DFT results

Q: What does DFT (r2SCAN) give for Zn2SbN3 (Imm2)?
A: The density ρ is 6.31 g cm⁻³, the energy relative to competing phases is 82 meV/atom and the atomisation energy per atom is 3.25 eV per atom.

Task: estimate the DFT (r2SCAN) result for Ac1 O4 V1 (I4₁/amd).
Answer: E_form -3.29 eV per atom

Task: estimate the DFT (r2SCAN) result for B1 C1 Nb4 S2 (P3̄m1).
Answer: average volume per atom 14.0 Å3/atom

Q: What does DFT (r2SCAN) give for Nd3 O7 Ta1 (C222₁)?
A: The average volume per atom is 14.7 Å3/atom.
Experimentally, Nd3 O7 Ta1 (C2221) has a volume of 14.38 Å³/atom (298 K, diffraction).

Q: What does the Bethe-Salpeter equation (on r2SCAN's bands) give for K2B4O7 (P-1) (gap: G0W0)?
A: The lowest singlet exciton binding energy from the Bethe–Salpeter equation is 1.500 eV, the E(first bright exciton) − E(S_1) is 643 meV, the energy of the first non-dark singlet exciton relative to the lowest singlet is 0.000 meV, the total oscillator strength f_tot of the first bright exciton is 0.18 per nm³, the oscillator strength of the first bright exciton along its strongest polarization direction is 0.6 per nm³ and the exciton singlet–triplet splitting is 130.7 meV.

Task: estimate the DFT (r2SCAN) result for Al2 Li3 Rh1 (P3m1).
Answer: density ρ 3.55 g cm⁻³, atomisation energy per atom 3.28 eV per atom and N(E_F) 0.433 per eV per atom

Task: estimate the r2SCAN+rVV10 result for Li2 Pd1 S2 (Immm).
Answer: E_form -0.98 eV per atom

Task: estimate the r2SCAN+rVV10 result for As4 Ca3 Ga2 (C2/c).
Answer: net spin moment 0.00 μ_B/atom